LaAl₃Ge₃ (space group R-3, No. 148) by r²SCAN -> crystal density 4.41 g/cc, energy relative to competing phases 9 meV/atom, cohesive energy Ec 4.15 eV per atom, N(EF) 0.04 per eV per atom
CdAlSbTe (space group R3m) by HSE06 with spin-orbit coupling where it matters, at 300 K -> hole density-of-states effective mass (HSE06) 0.34 m_0
LaO(O₂) (space group Cmcm, No. 63) by HSE06 -> ΔEf -2.10 eV per atom
AgHg₂BS₄ (space group I-4, No. 82) by NEVPT2 -> Co²⁺ ⁴A_2 → ⁴T_1(F) transition energy 0.797 eV, E(⁴T_1(P)) of Co²⁺ 2.34 eV
Pd₅CdAs (space group P4/mmm, No. 123) by r²SCAN -> ΔEf -0.41 eV per atom
Sc₆Mg₂C (space group Fm-3m, No. 225), (111) face by r²SCAN+rVV10 -> surface energy per unit area 1.26 J/m²
La₂Al₂Ge₃ (space group C2/m, No. 12) by r²SCAN+rVV10 -> shear modulus G 40 GPa, Young modulus 101 GPa
Sr₂WO₅ (space group Pnma, No. 62), atoms: as cut by G0W0@r²SCAN -> theoretical electronic energy gap Eg in the G0W0 approximation 4.92 eV; vs lab value: Sr2WO5 (Pna21): band gap 4.0 eV (powder, UV-vis diffuse reflectance)
CaY₂O₂ (space group I4/mmm, No. 139) by r²SCAN+rVV10 -> ΔEf -2.53 eV per atom
AgHg2BSe4 (space group I-4) by r²SCAN -> magnetization M 0.00 Bohr magnetons per atom
Sc₃Ga₅O₁₂ (space group Ia-3d, No. 230), (110) face by the study of adsorption in HSE06+D4 (starting from r²SCAN's structures) -> energy change on fluorine adsorption using the HSE06 hybrid functional with Grimme's D4 dispersion -0.267 eV
α-lanthanum(III) sulfide, (101) face by r²SCAN+rVV10 -> surface energy per unit area 0.84 J/m²
BeSnAsP (space group Cc) by r²SCAN -> ΔEf -0.27 eV per atom
BaZnOSe (space group P63mc) by r²SCAN -> ΔEf -1.97 eV per atom
Pd₃Te₂ (space group Cmcm, No. 63) by GGA-PBEsol -> compression modulus 128 GPa
Mg₂CdSe₃ (space group Cmc2₁, No. 36) by r²SCAN+rVV10 -> shear modulus G 16 GPa, Young modulus 43 GPa
Mn₅O₈ (space group C2/m, No. 12) by r²SCAN+U, with faces that a learned potential relaxed and DFT didn't -> 5 nm particle formation energy from slabs optimized with a machine learning potential rather than DFT -1.878 eV per atom
LaFe₂Ge₂ (space group I4/mmm, No. 139) by r²SCAN -> elongation of the crystal's equilibrium form 1, particle flatness (Wulff model) 1.22, area fraction of the dominant facet family in the Wulff shape 47 %, Wulff-shape surface energy Σγ_hkl A_hkl/ΣA_hkl 1.16 J/m², formation energy at a particle size of 5 nm -0.270 eV per atom, sphericity (Wulff construction) 0.94
Sc₈C₃N (space group R-3m, No. 166), (0001) face by r²SCAN -> work function Φ 4.29 eV
(NH₄)₇SbH₄(TeBr₆)₄ (space group P-43m, No. 215) by HSE06+D3 -> theoretical bandgap energy 2.37 eV
HfV₃O₉ (space group Cc, No. 9) by r²SCAN+U -> η_OER 1.04 V, free energy change from *OH to *O 1.01 eV, OH* binding free energy ΔG_OH 0.12 eV
HgGa2Te2 (space group R-3m), (0001) surface by band alignment in G0W0 (on r²SCAN's bands) -> G0W0 ionization potential 5.50 eV, G0W0 electron affinity 4.34 eV, one-shot GW hole barrier ΔEv from GaAs for the most stable surface -0.24 eV, lower of the electron and hole barriers from GaAs (G0W0) -0.24 eV, electron injection barrier from GaAs at the most stable face (G0W0) -0.17 eV
Ga₇AlRh₈F₄₈ (space group R-3, No. 148) by r²SCAN0 -> ΔEf -2.59 eV per atom
ordered TiGe₀.₅Si₁.₅ (space group C222₁, No. 20), (101) face by GGA-PBEsol -> surface energy per unit area 1.95 J/m²